Computed values

Formula & Symmetry & Case & Theory & Remark & Result & observed \\
\hline
Y4FeRuNi2 & I4/mmm & -1.5% biaxial strain in the (110) plane & r2SCAN+rVV10 & - & mean density of states in a window of roughly ±0.2 eV centred on E$_F$ 0.382 states/eV per atom; strain energy per atom 5.593 meV per atom; direction-averaged in-plane stress σ$_{ip}$ (positive for tension) -3.243 GPa & - \\
GaSbO$_4$ & C2/m, no. 12 & - & r2SCAN meta-GGA & - & lowest zone-center optical phonon frequency (negative if imaginary) 110.4 cm-1; mean high-frequency relative permittivity 3.707; isotropically averaged refractive index n(λ → ∞) 1.925 & - \\
Ba$_2$LaS$_3$ & P$\bar{3}$m1, no. 164 & fixed Ca$_2$LaS$_3$ cell & r2SCAN meta-GGA & without LO-TO splitting & highest optical phonon frequency at Γ 313 cm-1 & - \\
Al$_2$Te$_3$ & Cc, no. 9 & at 0.5 GPa & DFT (PBEsol) & - & lowest zone-center optical phonon frequency (negative if imaginary) 41.01 cm-1; mean high-frequency relative permittivity 8.955; isotropically averaged refractive index n(λ → ∞) 2.993 & - \\
CuAl$_2$ & Cmmm, no. 65 & - & PET-OMat-S (machine-learned potential) & - & average volume per atom 14.5 Å³/atom & CuAl2 (I4/mcm): volume 14.96 Å³/atom (diffraction) \\
Ag3CeBi2 & P-3m1 & - & PET-OMat-S (machine-learned potential) & - & lowest zone-center optical phonon frequency (negative if imaginary) 45.32 cm-1 & - \\
ZnLaRu$_2$Ge$_2$ & P4mm, no. 99 & - & PET-OMat-S (machine-learned potential) & - & average volume per atom 19.4 Å³/atom & - \\
TaPtAl & Imma, no. 74 & - & PET-OMat-S (machine-learned potential) & - & average volume per atom 15.8 Å³/atom & - \\